DFT results

Tl2BaO2 (R-3m) by HSE06 -> theoretical band gap 2.37 eV
KMg2Al2SbTe4 (C2) by HSE06 -> theoretical band gap 2.62 eV
CaPd3O4 (Cmmm) by r²SCANh -> theoretical band gap 1.22 eV [experimental value: CaPd3O4 (cubic NaPt3O4-type, Pm-3n): band gap 0.25 eV (ceramic, transport measurements)]
fergusonite LaNbO4 (C2/c) by DD-r²SCANH with spin-orbit coupling -> theoretical band gap 6.27 eV [experimental value: optical gap 4.35 eV (from a fit that allows for excitons, at an unstated temperature, by diffuse reflectance, on a powder)]
Ca3MgSe4 (Pm-3m) by HSE06 -> theoretical band gap 2.04 eV
Bi4Sb3Br21 (R-3) by HSE06 -> theoretical band gap 3.21 eV
In15GaN16 (P3m1) by HSE06 -> theoretical band gap 0.79 eV
Sr3Cd2As2Se2 (R-3m) by DD-RSH-CAM with spin-orbit coupling -> theoretical band gap 1.83 eV
Ca2PbZrO6 (R3) by DD-r²SCANH with spin-orbit coupling -> theoretical band gap 4.48 eV
Ca3Mg5F16 (C2/c) by HSE06 -> theoretical band gap 8.83 eV
Mg6O5(O2) (P-3m1) by HSE06 -> theoretical band gap 5.33 eV
CaYMnNbO6 (Pc) by r2SCAN -> theoretical band gap 1.90 eV